Computed values

Ti<sub>3</sub>NbC<sub>4</sub> in P-43m / PET-OMat-S (machine-learned potential) / lowest optical phonon at the zone centre (negative if imaginary) 192.1 cm⁻¹
trigonal Te, uniaxially strained by +2.4% along [0001] / SevenNet-l3i5+D3(BJ) (machine-learned potential) (remark: doubtful: it relaxed to a cell whose proportions differ from the given one's by over 8%) / energy relative to the unstrained cell 0.142 meV/atom / uniaxial stress, positive in tension 0.062 GPa
SnSb in P4/mmm, uniaxially strained by -0.75% along [110] / PBE+D3(BJ) / density of states within about 0.2 eV of the Fermi level 0.538 states/eV per atom / energy relative to the unstrained cell 0.099 meV/atom / uniaxial stress, positive in tension -0.103 GPa
ordered Cd<sub>0.5</sub>Zn<sub>0.5</sub>S in P3m1 / AM05 (remark: without LO-TO splitting) / top optical phonon 321 cm⁻¹
Mo4N3 in I4/mmm / DFT (PBEsol) / volume 11 Å³ per atom
Rb<sub>4</sub>CaNi<sub>3</sub>F<sub>12</sub> in R-3m / r2SCAN meta-GGA / net moment 0.3 μB per atom
Li3Pb in Fm-3m / PET-OMAD-S (machine-learned potential) / lowest optical phonon at the zone centre (negative if imaginary) 187.9 cm⁻¹
GeSi5C6 in P3m1, -1.5% uniaxial strain along [11-20] / DFT (PBEsol) / lattice constant a 3.098 Å / lattice constant c 15.26 Å / density 3.768 g/cm³ / mean distance to the nearest neighbour 1.886 Å / shortest distance from C to its first shell of neighbours 1.881 Å / longest distance from C to its first shell of neighbours 1.981 Å
TiSiO<sub>4</sub> in P2<sub>1</sub>/c / r2SCAN meta-GGA / calculated band gap 1.9 eV
Sb<sub>2</sub>S<sub>3</sub>, isolated sheet, biaxially strained in plane by -0.75% / optB88-vdW / hole mass (harmonic mean over directions) 1.516 m_e
Cs<sub>2</sub>Pb<sub>2</sub>Cl<sub>3</sub>Br<sub>3</sub> in P-4m2 / DFT (PBEsol) / lattice constant a 5.748 Å / lattice constant c 11.52 Å / density 4.478 g/cm³ / mean distance to the nearest neighbour 3.087 Å
ZrSnS4, sheet, on the lattice of ZrSnSe4 / PW91+SOC / calculated band gap 0.4 eV
PdCo in P-3m1, (0001)-plane biaxial strain: -2% / MEAM (force field) (remark: not the ground state) / volume 13 Å³ per atom
alpha-Si3N4 in P31c, -2.4% uniaxial strain along [0001] / DFT (PBE) / mean electron mass 0.69 electron masses [observed: Si3N4 (amorphous): electron mass = 0.5 m_e (film, approximate value)]
SrCuSb in P6<sub>3</sub>/mmc, +3% biaxial strain in (0001), no Poisson relaxation / PET-MAD-S 1.6 (machine-learned potential) / energy relative to the unstrained cell 19.46 meV/atom / mean in-plane stress, positive in tension 3.743 GPa
SrO<sub>2</sub> in I4/mmm / WC / hole mass (harmonic mean over directions) 2.392 m_e
wurtzite ZnSe in P63mc / PBE+D3(BJ) / calculated band gap 1.4 eV [observed: band gap = 2.8 eV (wurtzite, 300 K, direct)]
MgZnO2 in P-4m2, +2.4% biaxial strain in the (001) plane, other dimensions held / rigid-ion Morse (force field) / energy relative to the unstrained cell 11.09 meV/atom / mean in-plane stress, positive in tension 5.922 GPa
Sr<sub>2</sub>ZrTiO<sub>6</sub> in I4/m, (110)-plane biaxial strain: -3% / PET-OMat-S (machine-learned potential) / energy relative to the unstrained cell 27.65 meV/atom / mean in-plane stress, positive in tension -11.75 GPa
CuPt-ordered GaAlAs2 in R3m, at 2 GPa / r2SCAN meta-GGA / change in volume -2.518 %
Au4NBr in P-43m / DFT-LDA / bulk modulus 87 GPa
Fe<sub>3</sub>Ni<sub>3</sub>AlSb in Amm2, (001)-plane biaxial strain: -0.75% / SevenNet-l3i5 (machine-learned potential) / energy relative to the unstrained cell 0.867 meV/atom / mean in-plane stress, positive in tension -1.485 GPa
LaAlZrO<sub>5</sub> in Amm2, P = 6 GPa / HSE06 hybrid DFT / calculated smallest direct gap 5.103 eV
HfW<sub>3</sub>S<sub>4</sub>O<sub>4</sub> in Cmmm / MACE-MPA-0 (machine-learned potential) (remark: doubtful: it relaxed to a cell whose proportions differ from the given one's by over 8%) / bulk modulus 98 GPa
PbTiCSn in P3m1 / rev-vdW-DF2 / volume 21 Å³ per atom
β-tridymite SiO<sub>2</sub>, (10-10)-plane biaxial strain: +0.8% / r2SCAN meta-GGA / volume 17 Å³ per atom [observed: unstrained SiO2 (P63/mmc): volume = 15.23 Å³/atom (diffraction)]
CdSiN2 in P-6m2 / DFT-LDA / volume 14 Å³ per atom
B20 NiSi, uniaxially strained by +2.4% along [111] / DFT (PBE) / density of states within about 0.2 eV of the Fermi level 0.351 states/eV per atom
tetrataenite (NiFe) / SevenNet-l3i5 (machine-learned potential) / lowest optical phonon at the zone centre (negative if imaginary) 186.7 cm⁻¹
α-TeO<sub>2</sub> / PET-OMAD-S (machine-learned potential) / bulk modulus 54 GPa [observed: bulk modulus = 45.3 GPa (single crystal, 303 K, resonant ultrasound spectroscopy)]
ScFe<sub>2</sub>BiO<sub>6</sub> in R3 / DFT (PBEsol) / density 7.012 g/cm³ / mean distance to the nearest neighbour 1.983 Å / lattice constant a 5.276 Å / lattice constant c 13.60 Å / mean distance from the Fe site to its 6 nearest neighbours 1.975 Å
HfGeZr<sub>2</sub>S<sub>8</sub> in P-42m / DFT (PBE) / volume 20 Å³ per atom